We ran M08-HX on Mg3Zn5S6Se2 (P3m1) and found that its calculated minimum direct band gap is 5.250 eV. When MgGa2Se3Te (C2) is calculated with r²SCAN, the formation energy from the elements is -0.83 eV per atom. We ran r²SCAN on Hf2Pd2GaBi (P-4m2) and found that its calculated minimum direct band gap is 0.306 eV. We ran PET-OMat-S (machine-learned potential) on NiAl4 (I4/m) (ε_biax = -1.2% in the (001) plane) and found that its cell volume per atom is 14.4 Å3/atom. When VCd12 (Im-3) is calculated with PET-OMat-S (machine-learned potential), the formation energy from the elements is 0.08 eV per atom. When In2GaP3 (Immm) (in the In2GaAs3 lattice) is calculated with r²SCAN, the density of states N(E) averaged over approximately E_F ± 0.2 eV is 0.592 states/eV per atom. When pyrite-type palladium diselenide is calculated with PBEsol+D3(BJ)-ATM, the cell volume per atom is 18.8 Å3/atom. When PdSe2 (Pbca) is measured, the volume is 21.20 Å³/atom (diffraction). When Ta4WCr3N4 (Amm2) is calculated with WC (remark: doubtful: it includes the strain energy of another functional's geometry), the formation energy from the elements is -1.01 eV per atom. When CaCuAsF (P4/nmm) (+1% axial strain along [100] at fixed cross-section) is calculated with PBEsol, the calculated bandgap is 0.00 eV. When Ta2Cr3Fe (R-3m) is calculated with PBEsol+DMFT, the largest local d moment surviving at long times in the paramagnet is 0.640 Bohr magnetons, the instantaneous d-shell moment (maximum over sites) is 1.961 Bohr magnetons and the quasiparticle mass enhancement factor m*/m_b is 1.371. When CsGeH (P21/m) is calculated with r²SCAN, the calculated minimum direct band gap is 1.050 eV. We ran PET-OMAD-S (machine-learned potential) on Li4Sr4Bi3Sb (I4mm) (+1.5% axial strain along [100] at fixed cross-section) and found that its strain energy per atom is 1.299 meV per atom and its tension-positive uniaxial stress is 0.956 GPa. When F (R-3m) (at 2 GPa) is calculated with r2SCAN+D4 (remark: doubtful), the hole effective mass (harmonic mean over directions) is 3.846 m0. When Al3GaN3P (Cm) is calculated with r²SCAN, the cell volume per atom is 12.7 Å3/atom. When K2CP2 (C2/m) is calculated with r²SCAN, the electron band mass is 1.17 m0. When ScTlS2 (R-3m) is calculated with PBEsol, the C13 is 36.27 GPa, the C33 is 110.8 GPa, the C44 is 33.83 GPa, the VRH Poisson's ratio is 0.258, the polycrystalline P-wave velocity is 4.170 km s⁻¹ and the aggregate shear-wave velocity V_S is 2.382 km s⁻¹.